Compound, Symmetry, System, Method, Remark, Result, measured
arsenic triselenide, C2/m, [010] axis strained uniaxially by -1%, r2SCAN+D3(BJ), -, volume 23.9 Å³/atom, unstrained As2Se3 (C2/m): volume 23.13 Å³/atom (diffraction)
B2 AlPd, Pm3̄m, "(001) biaxial strain, ε_∥ = +1.6%, ε_⊥ = 0", r²SCAN, -, calculated band gap 0.00 eV, -
CuCa₂F₈, C2/m, +1% (010) biaxial strain, r²SCAN, -, magnetic moment 0.09 μB/atom, -
Co2Pt3Ni2, R3m, -, GGA-PBEsol, -, volume 12.7 Å³/atom, -
NiPdYBaO₅, P4mm, -, r2SCAN-L, -, formation energy -2.08 eV/atom, -
Ga₅Fe₄Si₃, C2, -, MACE-MPA-0 (machine-learned potential), -, volume 15.3 Å³/atom, -
CdCu₂GeSe₂Te₂, Fmm2, [100] axis strained uniaxially by -2.4%, BEEF-vdW, -, "density of states within about 0.2 eV of the Fermi level 0.082 states/eV per atom; energy relative to the unstrained cell 2.693 meV/atom; uniaxial stress, positive in tension -1.284 GPa", -
HfAuMn, I4mm, on the lattice of HfPdMn, HISS, -, density of states within about 0.4 eV of the Fermi level 0.326 states/eV per atom; largest spin moment on one atom 4.238 μB, -
CdZnTe₂, R3m, -, GGA-PBEsol, -, formation energy -0.37 eV/atom, -
Nb₂LiKS₆, R3, -, r²SCAN, -, volume 25.9 Å³/atom, -
NaCl-type mercury sulfide, -, -, GGA-PBEsol, -, density of states within about 0.2 eV of the Fermi level 0.448 states/eV per atom; mean Fermi velocity 5.754 10⁵ m/s; elastic constant C11 110.0 GPa; elastic constant C12 68.01 GPa; elastic constant C44 24.15 GPa, -
AuGa₃O₆, P1̄, -, HSE, -, calculated band gap 3.22 eV, -
PbTl₂Ge₂Te₄, C2/m, -, SevenNet-0 (machine-learned potential), without LO-TO splitting, highest zone-center phonon 155 cm-1, -
Al₈Ni₄RhCo, P2/m, -, TM, -, calculated band gap 0.00 eV, -
HgSn₄Se₅, I4/m, -, PET-OMat-S (machine-learned potential), -, shear modulus (Hill average) 15.20 GPa; Young's modulus (Hill average) 40.97 GPa; Poisson's ratio (Hill average) 0.347; longitudinal speed of sound in a polycrystal 3.157 km/s; transverse speed of sound in a polycrystal 1.527 km/s; elastic Debye temperature 169.8 K, -
CdHgSTe, R3m, +2% (0001) biaxial strain, r²SCAN, without LO-TO splitting, highest zone-center phonon 254 cm-1, -
Al₂In₂Li₄Se₃S₅, P1, -0.5% (100) biaxial strain, PET-OMAD-S (machine-learned potential), -, "energy relative to the unstrained cell 0.272 meV/atom; mean in-plane stress, positive in tension -0.399 GPa", -
PdRuHf₂P₂, Cm, -, r2SCAN-L, doubtful: it includes the strain energy of another functional's geometry, energy relative to the I-42d order 9.234 meV/atom, -
Co₂VTa₃, Fmm2, [001] axis strained uniaxially by +1%, r²SCAN, -, lattice constant a 4.898 Å; lattice constant b 8.412 Å; lattice constant c 8.541 Å; density 13.43 g/cm³; mean distance to the nearest neighbour 2.520 Å; shortest distance from Co to its first shell of neighbours 2.449 Å, -
Cu₂Ca₂BaSi₂, R3̄m, keeping the BaCa₂Cu₂Ga₂ lattice, r²SCAN, -, density of states within about 0.2 eV of the Fermi level 0.483 states/eV per atom, -
Bi₅GeS₅, C2/m, -, TM, -, calculated band gap 0.00 eV, -
SnPt2S2Se4, P3m1, +0.75% uniaxial strain along [0001], rev-vdW-DF2, -, volume 21.7 Å³/atom, -
Hf₅Mg, P6̄2m, -, SCAN, doubtful: it includes the strain energy of another functional's geometry, formation energy 0.07 eV/atom, -
ZnMo₂C, R3̄m, -, HSE, doubtful: it includes the strain energy of another functional's geometry, formation energy 0.05 eV/atom, -
Al₂Cu₄MnMg, P4/mmm, keeping the MgMnCu₄Zn₂ lattice, r²SCAN, -, reflectance at 589 nm 63.40 %; refractive index at 589 nm 2.116; extinction coefficient at 589 nm 3.663; refractive index at 193 nm 1.040; extinction coefficient at 193 nm 2.037, -
Zr₂Sn₃SSe₉, P3m1, [112̄0] axis strained uniaxially by +3%, HSE06+D3, -, lattice constant a 3.790 Å; lattice constant c 31.27 Å; density 5.374 g/cm³; mean distance to the nearest neighbour 2.659 Å; shortest distance from Zr to its first shell of neighbours 2.675 Å; longest distance from Zr to its first shell of neighbours 2.705 Å, -
SnAlTa₄, I422, -, r2SCAN+SOC, -, volume 18.2 Å³/atom, -
Al₂Zn₂MgCa, P3̄m1, -, WC, -, density of states within about 0.2 eV of the Fermi level 0.387 states/eV per atom, -
RbCaSbBr6, P-31m, -, GGA-PBEsol, -, electron effective mass 1.03 m_e, -
Ag₃MnSe₄, I4̄2m, alternating spin-up and spin-down (110) planes, GGA-PBEsol, -, largest spin moment on one atom 2.113 μB; energy relative to the ferromagnetic start 56.20 meV per Mn atom, -
Al₅NiWTi, P2, -, HSE03, -, calculated band gap 0.00 eV, -
In₂Au, Fm3̄m, "+1.5% strain along [111], no Poisson relaxation", HSE, -, density of states within about 0.2 eV of the Fermi level 0.308 states/eV per atom; mean Fermi velocity 13.76 10⁵ m/s, -